NaAgSe in P4/nmm by LDA (remark: without LO-TO splitting) -> highest phonon wavenumber at q = 0 (without LO–TO splitting) 181 cm-1
GeSi$_3$ in No. 156, biaxial ε$_∥$ = +3%, (0001) plane by PBE (remark: without LO-TO splitting) -> highest phonon wavenumber at q = 0 (without LO–TO splitting) 456 cm-1; vs observed: Si0.75Ge0.25 (diamond-type random alloy, Fd-3m): highest zone-centre phonon 502 cm⁻¹ (film, 300 K, Raman scattering)
Pb$_2$SSe in No. 123, +2% [001] uniaxial strain by MACE-MPA-0 (machine-learned potential) (remark: without LO-TO splitting) -> highest phonon wavenumber at q = 0 (without LO–TO splitting) 80 cm-1
Mg$_2$SSe in No. 123, -1.5% [110] uniaxial strain by MACE-MPA-0 (machine-learned potential) (remark: without LO-TO splitting) -> highest phonon wavenumber at q = 0 (without LO–TO splitting) 259 cm-1
SiO2 in P3121 by LDA (remark: without LO-TO splitting) -> highest phonon wavenumber at q = 0 (without LO–TO splitting) 1145 cm-1; vs observed: highest zone-centre phonon 1157 cm⁻¹ (1.5 K, infrared reflectivity fit)
Ga$_2$Al$_2$AsSb$_3$ in No. 160, -2.25% [0001] uniaxial strain by r2SCAN (remark: without LO-TO splitting) -> highest phonon wavenumber at q = 0 (without LO–TO splitting) 344 cm-1
Al$_2$PSb in No. 160 by PBE (remark: without LO-TO splitting) -> highest phonon wavenumber at q = 0 (without LO–TO splitting) 404 cm-1
BaSi in No. 63, at 1.5 gigapascals by PBE (remark: without LO-TO splitting) -> highest phonon wavenumber at q = 0 (without LO–TO splitting) 340 cm-1
W$_2$SeTe$_3$ in No. 156, at 4.5 gigapascals by LDA (remark: without LO-TO splitting) -> highest phonon wavenumber at q = 0 (without LO–TO splitting) 286 cm-1
NbReP in No. 62 by SevenNet-l3i5 (machine-learned potential) (remark: without LO-TO splitting) -> highest phonon wavenumber at q = 0 (without LO–TO splitting) 378 cm-1
La$_2$ScAlO$_6$ in No. 123 by PET-OMat-S (machine-learned potential) (remark: without LO-TO splitting) -> highest phonon wavenumber at q = 0 (without LO–TO splitting) 725 cm-1
LiCrRu$_2$ in No. 225, biaxial ε$_∥$ = -1%, (001) plane by PBE (remark: without LO-TO splitting) -> highest phonon wavenumber at q = 0 (without LO–TO splitting) 507 cm-1
MgZn$_2$S$_3$ in No. 156, biaxial ε$_∥$ = +2%, (0001) plane by LDA (remark: without LO-TO splitting) -> highest phonon wavenumber at q = 0 (without LO–TO splitting) 379 cm-1
SnGe in F-43m, +3% biaxial strain in the (001) plane by SCAN (remark: without LO-TO splitting) -> highest phonon wavenumber at q = 0 (without LO–TO splitting) 221 cm-1
Co3Cu in P4/mmm by PBEsol (remark: without LO-TO splitting) -> highest phonon wavenumber at q = 0 (without LO–TO splitting) 269 cm-1
Bi$_2$S$_3$, 2D slab, in-plane strain: +2%, biaxial by LDA (remark: without LO-TO splitting) -> highest phonon wavenumber at q = 0 (without LO–TO splitting) 286 cm-1
ZnGe$_2$HfO$_5$ in No. 156 by rVV10 (remark: without LO-TO splitting) -> highest phonon wavenumber at q = 0 (without LO–TO splitting) 542 cm-1
Mg$_2$ScPO$_2$ in No. 139 by SevenNet-l3i5 (machine-learned potential) (remark: without LO-TO splitting) -> highest phonon wavenumber at q = 0 (without LO–TO splitting) 453 cm-1
Pb$_2$ZrSnO$_6$ in No. 123 by revPBE (remark: without LO-TO splitting) -> highest phonon wavenumber at q = 0 (without LO–TO splitting) 704 cm-1
Pd5CdSe in P4/mmm by PBEsol (remark: without LO-TO splitting) -> highest phonon wavenumber at q = 0 (without LO–TO splitting) 220 cm-1
HfTiO$_4$ in No. 119, +3% [001] uniaxial strain by PBEsol (remark: without LO-TO splitting) -> highest phonon wavenumber at q = 0 (without LO–TO splitting) 691 cm-1
Cd2AsBr in P3m1, (0001)-plane biaxial strain: +1%, cell clamped out of plane by PBEsol (remark: without LO-TO splitting) -> highest phonon wavenumber at q = 0 (without LO–TO splitting) 203 cm-1
Cu2ScAlO4 in P2/m by PBEsol (remark: without LO-TO splitting) -> highest phonon wavenumber at q = 0 (without LO–TO splitting) 719 cm-1
MgSnN$_2$ in No. 160 by PET-OMAD-S (machine-learned potential) (remark: without LO-TO splitting) -> highest phonon wavenumber at q = 0 (without LO–TO splitting) 660 cm-1